## BaIn<sub>2</sub>Sb<sub>4</sub> [Pnma, #62]
GW (G₀W₀@HSE06) results
calculated band gap: 0.61 eV
measured: band gap 0.1 eV (approximate)

## Rb2AlH5 [Pnma]
HSE06 results
calculated band gap: 4.28 eV

## HfTiN [Cmmm, #65]
r2SCAN results
calculated band gap: 0.00 eV

## Na<sub>3</sub>SbO<sub>4</sub> [P2/c, #13]
HSE06 results
calculated band gap: 4.14 eV

## TlScSe<sub>2</sub> [R-3m, #166]
r2SCAN+rVV10 results
calculated band gap: 0.80 eV

## Ge2Se3 [P21/c]
r2SCAN+rVV10 results
calculated band gap: 0.74 eV
measured: Ge2Se3 (amorphous): optical gap 1.8 eV

## Sr<sub>2</sub>AuBi [Fm-3m, #225]
HSE06 results
calculated band gap: 0.65 eV

## SbAsS3 [Pnma]
HSE06 results
calculated band gap: 1.90 eV
measured: SbAsS3 (amorphous): optical gap 1.87 eV (film, 298 K, indirect allowed Tauc fit, after 532 nm laser illumination, optical transmission)

## La<sub>2</sub>Rh<sub>7</sub> [R-3m, #166]
r2SCAN results
calculated band gap: 0.00 eV

## IrVI<sub>6</sub> [P-31m, #162]
HSE06 results
calculated band gap: 1.78 eV

## Sr<sub>5</sub>FeMo<sub>4</sub>O<sub>15</sub> [C2/m, #12]
r2SCAN results
calculated band gap: 0.00 eV

## Rb<sub>2</sub>CoPd<sub>2</sub>S<sub>4</sub> [C2/m, #12]
HSE06 results
calculated band gap: 2.02 eV

## Si(CN2)2 [Pn-3m]
r2SCAN results
calculated band gap: 4.82 eV

## LiVF<sub>5</sub> [C2/c, #15]
r2SCAN+U results
calculated band gap: 1.33 eV

## GaSbO<sub>4</sub> [Cmmm, #65]
HSE06 results
calculated band gap: 3.05 eV

## KCu<sub>2</sub>Cl<sub>3</sub> [Immm, #71]
r2SCAN+rVV10 results
calculated band gap: 1.83 eV

## CuAlGeSe4 [I-4]
r2SCAN+rVV10 results
calculated band gap: 1.32 eV
measured: CuAlGeSe4 (tetragonal): band gap 2.25 eV

## zinc-blende InP [F-43m, #216]
GW (G₀W₀@r2SCAN) results
calculated band gap: 1.39 eV
measured: band gap 1.34 eV (zincblende, 300 K)

## ordered BeTe<sub>0.75</sub>Se<sub>0.25</sub> [P-4m2, #115]
HSE06 results
calculated band gap: 2.60 eV

## Zn2PN3 [Cmc21]
HSE06 results
calculated band gap: 4.23 eV
measured: band gap 3.8 eV (powder, 295 K, diffuse reflectance)

## Sr2PtH6 [Cmce]
HSE06 results
calculated band gap: 2.05 eV

## CaZn<sub>2</sub> [P6<sub>3</sub>/mmc, #194]
r2SCAN results
calculated band gap: 0.00 eV

## zinc-blende AlAs [F-43m]
HSE06 results
calculated band gap: 2.09 eV
measured: band gap 2.16 eV (298 K)

## Rb<sub>2</sub>LiNbSe<sub>4</sub> [Fddd, #70]
GW (G₀W₀@HSE06) results
calculated band gap: 3.39 eV